[rigid-ion Morse (force field)] ordered Ge₀.₂₅Si₀.₇₅O₂ (P321), P321 configuration, 12% heteroatomic pairs: mean atomic volume = 17.5 Å^3/atom
[DFT-r2SCAN] thallium chloride (TlCl) (F4̄3m): mean atomic volume = 44.9 Å^3/atom; vs experiment: TlCl (Pm-3m): volume 29.68 Å³/atom (diffraction)
[DFT-r2SCAN] BiRuO₃ (R3c), uniaxial strain ε = +2.4% along [0001]: mean atomic volume = 12.3 Å^3/atom
[SevenNet-l3i5 (machine-learned potential)] SrHfCu10 (P6/mmm), -1.5% biaxial strain in the (10-10) plane: mean atomic volume = 14.6 Å^3/atom